GaAl3B2As6 [#156] by r2SCAN0 -> calculated bandgap energy 1.79 eV
α-WO3 [#129] by HSE06 hybrid DFT -> unit-cell edge length a 5.280 Å, c 3.981 Å, density ρ 6.938 g/cm³, average nearest-neighbor distance 1.807 Å, maximum distance from O to its first-shell neighbors 1.888 Å [expt.: a = 5.303, c = 3.935 Å (diffraction); WO3 (P21/c): density = 7.16 g/cm³]
LaSBr [#59], lattice fixed to that of DySBr by HSE06+D3(BJ) -> calculated direct gap E_g,dir 3.214 eV
NiCuIn [#216] by MS2 -> E_form 0.17 eV/atom